DFT results

Calculations on trigonal ordered Ga0.75Al0.25N in P3m1 with SevenNet-0+D3(BJ) (machine-learned potential) yield a lowest optical phonon at the zone centre (negative if imaginary) of 102.6 cm⁻¹.
With DFT (r2SCAN), we obtain for Ga3AsSb2 in I-4m2 a lowest optical phonon at the zone centre (negative if imaginary) of 56.89 cm⁻¹.
With DFT-PBE, we obtain for elpasolite (dipotassium sodium aluminum hexafluoride) (+0.75% biaxial strain in the (111) plane) a lowest optical phonon at the zone centre (negative if imaginary) of 37.69 cm⁻¹, a mean electronic relative permittivity of 1.961, a long-wavelength refractive index (mean over directions) of 1.400 and a birefringence (extraordinary less ordinary index) of 0.000. When unstrained K2NaAlF6 (Fm-3m) is measured, the refractive index is 1.376 (at 589 nm).
With DFT (LDA), we obtain for wurtzite indium(III) antimonide in P63mc (+2% biaxial strain in the (11-20) plane) a lowest optical phonon at the zone centre (negative if imaginary) of 32.33 cm⁻¹.
With RPBE, we obtain for body-centered tetragonal zinc(II) oxide a lowest optical phonon at the zone centre (negative if imaginary) of 58.54 cm⁻¹.
With rigid-ion Morse (force field), we obtain for orthorhombic ordered Ge0.5Si0.5O2 in Cmmm a lowest optical phonon at the zone centre (negative if imaginary) of 189.1 cm⁻¹.
Calculations on trigonal InGaAlP3 in P3m1 with PET-OMat-S (machine-learned potential) yield a lowest optical phonon at the zone centre (negative if imaginary) of 57.16 cm⁻¹.
Calculations on cubic ordered AlSb0.25As0.75 in P-43m (+1.5% biaxial strain in the (001) plane, other dimensions held) with PET-OMAD-S+D3(BJ) (machine-learned potential) yield a lowest optical phonon at the zone centre (negative if imaginary) of 75.71 cm⁻¹.
Calculations on TiPtSi in Pnma (+2% biaxial strain in the (010) plane) with r2SCAN+rVV10 yield a lowest optical phonon at the zone centre (negative if imaginary) of 75.94 cm⁻¹.
Calculations on CsCl-type MgAg (-1.5% biaxial strain in the (111) plane) with DFT-PBEsol yield a lowest optical phonon at the zone centre (negative if imaginary) of 206.2 cm⁻¹.
Calculations on hexagonal cobalt monoselenide in P63/mmc (at 8 GPa) with PET-OMat-S (machine-learned potential) yield a lowest optical phonon at the zone centre (negative if imaginary) of 111.8 cm⁻¹.
With SevenNet-0 (machine-learned potential), we obtain for hexagonal Na6PBi in P-6m2 a lowest optical phonon at the zone centre (negative if imaginary) of 47.79 cm⁻¹.
Calculations on YbC6 in P63/mmc (-2.25% biaxial strain in the (0001) plane, other dimensions held) with DFT-PBEsol yield a lowest optical phonon at the zone centre (negative if imaginary) of 60.20 cm⁻¹.
With DFT (r2SCAN), we obtain for rhombohedral HgZnSTe in R3m a lowest optical phonon at the zone centre (negative if imaginary) of 30.64 cm⁻¹.
Calculations on 3R-MoSSe in R3m with vdW-DF2 yield a lowest optical phonon at the zone centre (negative if imaginary) of 177.6 cm⁻¹.
Calculations on rhombohedral ordered Zn0.5Hg0.5Te in R3m (+2% biaxial strain in the (0001) plane) with Stillinger-Weber (force field) yield a lowest optical phonon at the zone centre (negative if imaginary) of 44.08 cm⁻¹.